Computed values

| Crystal | Symmetry | Case | Functional | Remark | Result | observed |
|---|---|---|---|---|---|---|
| VNbTaN3 | Amm2, No. 38 | - | PET-OMAD-S (machine-learned potential) | - | volume 9.9 Å³ per atom | - |
| SrP4 | P21/c, No. 14 | - | PBEsol | without LO-TO splitting | highest zone-center phonon 473 cm⁻¹ | - |
| Pb5SSe4 | R3m | - | HISS | - | calculated smallest direct gap 2.153 eV; hole mass (harmonic mean over directions) 0.575 m_e | - |
| ZrNb3C4 | I4/mmm | - | r2SCAN | - | density of states within about 0.2 eV of the Fermi level 0.323 states/eV per atom | - |
| HfPt2O6 | P-31m | - | PET-OMat-S (machine-learned potential) | - | volume 11.6 Å³ per atom | - |
| RhHfLiSi | F-43m, No. 216 | - | PBEsol | - | volume 14.2 Å³ per atom | - |
| RuHf2Zr | P4mm, No. 99 | - | optPBE-vdW | without LO-TO splitting | highest zone-center phonon 194 cm⁻¹ | - |
| Ba5P4 | Cmce | +3% biaxial strain in the (001) plane | r2SCAN | - | lattice constant a 17.13 Å; lattice constant b 8.648 Å; lattice constant c 8.338 Å; density 4.360 g/cm³; mean distance to the nearest neighbour 3.066 Å; shortest distance from Ba to its first shell of neighbours 3.275 Å | Ba5P4 (Cmce): a = 16.521, b = 8.342, c = 8.422 Å (on the paper's own axes) |
| ZnCoSb | F-43m, No. 216 | - | LDA | - | density of states within about 0.2 eV of the Fermi level 0.678 states/eV per atom; mean Fermi velocity 5.780 10⁵ m/s | - |
| Ti4WC5 | P-6m2, No. 187 | - | MACE-MPA-0 (machine-learned potential) | - | lowest optical phonon at the zone centre (negative if imaginary) 45.35 cm⁻¹ | - |
| CdNi4Sc | F-43m, No. 216 | - | r2SCAN | - | formation energy -0.35 eV per atom | - |
| hexagonal Ga2S3 | - | +1% biaxial strain in the (0001) plane | r2SCAN | without LO-TO splitting | highest zone-center phonon 404 cm⁻¹ | unstrained Ga2S3 (Cc): highest zone-centre phonon = 411 cm⁻¹ (powder, infrared spectroscopy) |
| LiNa3Te2 | P-4m2, No. 115 | - | HSE06 | - | volume 30.1 Å³ per atom | - |
| Pd6Ge2S | P-62m | - | PBEsol | without LO-TO splitting | highest zone-center phonon 236 cm⁻¹ | - |
| Co5Fe4 | I4/mmm, No. 139 | - | rVV10 | doubtful: it includes the strain energy of another functional's geometry | formation energy 0.05 eV per atom | - |
| AlY3GeO8 | Cm, No. 8 | - | r2SCAN+rVV10 | - | calculated smallest direct gap 3.483 eV | - |